- Ti2RuSi2 [C2/m]: rSCAN atomic volume 14.7 Å3/atom
- RbScO2 [P63/mmc]: LDA atomic volume 13.9 Å3/atom [lab value: volume 14.63 Å³/atom (diffraction)]